DFT results

[r²SCAN] AlAsSiO [P4/nmm]: V/N = 16.1 A^3/atom
[BEEF-vdW] nitrogen (N) [P63/mmc, No. 194], ε_[11-20] = +1.5%, uniaxial: V/N = 22.1 A^3/atom
[HSE06] Ag2HgSnS3Se [Cm, No. 8], ε_[010] = +1%, uniaxial: V/N = 25.8 A^3/atom
[PET-OMat-S (machine-learned potential)] MgCd3S2Se2 [R3m, No. 160], P = 6 GPa: V/N = 24.6 A^3/atom
[HSE06+D3(BJ)] nickel diselenide (NiSe2) [P-3m1, No. 164], -1.2% (0001) biaxial strain: V/N = 16.6 A^3/atom; vs experiment: unstrained NiSe2 (Pa-3): volume = 17.65 Å³/atom (diffraction)
[Stillinger-Weber (force field)] Zn5STe4 [Imm2, No. 44]: V/N = 26.5 A^3/atom
[HSE12s] GaAlAs2 [R3m, No. 160]: V/N = 22.9 A^3/atom
[r2SCAN+D4] potassium sulfide (K2S) [Pnma, No. 62]: V/N = 30.2 A^3/atom; vs experiment: K2S (Fm-3m): volume = 33.65 Å³/atom (diffraction)
[MACE-MPA-0 (machine-learned potential)] ScTaP2 [R-3m, No. 166]: V/N = 16.7 A^3/atom
[CAM-B3LYP] CdSiPBi [I212121, No. 24], ε_[010] = +1.2%, uniaxial: V/N = 26.9 A^3/atom
[HSE12s+SOC] tantalum disilicide (TaSi2) [Cmcm, No. 63]: V/N = 14.8 A^3/atom; vs experiment: TaSi2 (P6422): volume = 14.47 Å³/atom (diffraction)
[PET-OMAD-S (machine-learned potential)] Ti2VCN2 [I4/mmm, No. 139]: V/N = 9.2 A^3/atom